Calculated properties

| Compound | Symmetry | Case | Theory | Computed energy band gap [eV] | experiment |
|---|---|---|---|---|---|
| ScTiP₂ | R-3m | P = 5 GPa | BEEF-vdW | 0.00 | - |
| ScGaAlN₃ | Imm2 | (001)-plane biaxial strain: -1% | LAK | 2.26 | - |
| LuCoZn | Imma | - | HSE | 0.00 | - |
| Ni₆SiGa | P4/mmm | - | WC | 0.00 | - |
| ordered SrSe₀.₅Te₀.₅ | R3m | - | TASK | 3.27 | - |
| In₅Al₂P₇ | R3m | - | HSE | 1.90 | - |
| HfSiC₂ | P3m1 | uniaxial strain ε = +1% along [0001] | MN12-SX | 1.94 | - |
| NaAlPH | P6₃mc | P = 7.5 GPa | GGA-PBEsol | 1.80 | - |
| chalcopyrite MgSiP₂ | - | uniaxial strain ε = -2.25% along [001] | HSE | 1.87 | unstrained MgSiP2 (chalcopyrite, I-42d): band gap 2.03 eV (298 K, pseudodirect, E perpendicular to c, photoconductivity) |
| hexagonal La₂O₃ | P-3m1 | (10-10)-plane biaxial strain: +0.8% | rVV10 | 3.73 | unstrained La2O3 (P-3m1): band gap 5.4 eV (single crystal, optical absorption edge) |
| CdAlSiN3 | P21 | -3% biaxial strain in the (100) plane | r²SCAN | 2.51 | - |
| SrO₂ | Immm | using the CaO₂ cell parameters | HSE | 4.45 | - |